PbI2, freestanding sheet; DFT (PBEsol); electron affinity: 3.9 eV
NbRu3O8 in R-3; GFN1-xTB (tight binding); bulk modulus: 145 GPa
Ge2BiSbTe5 in R3m, +4.5% shear deformation between [11-20] and [0001]; rev-vdW-DF2; calculated band gap: 0.2 eV
Si3Ge2Sn in P3m1; DFT (PBEsol); energy of formation: 0.1 eV/atom
MgZn4S3Se2 in R3m; DFT (PBEsol); hole mass (harmonic mean over directions): 0.355 m_e
Ag3BO3 in R32, -1.2% uniaxial deformation along [0001]; DFT-LDA; volume: 12 Å³/atom; vs lab value: unstrained Ag3BO3 (R32): volume = 13.59 Å³/atom (diffraction)
SrNiBO4 in Ccc2; PBE+U; lattice constant a: 8.918 Å; lattice constant b: 15.98 Å; lattice constant c: 5.938 Å
Al8P3NAs4 in R3m; MACE-MPA-0 (machine-learned potential); energy of formation: -0.5 eV/atom